First-principles data

2H-tungsten disulfide (P6_3/mmc, No. 194), at 2 GPa | rev-vdW-DF2 | volume per atom 17.3 A^3/atom [measured: WS2 (P63/mmc) at ambient pressure: volume 17.68 Å³/atom (diffraction)]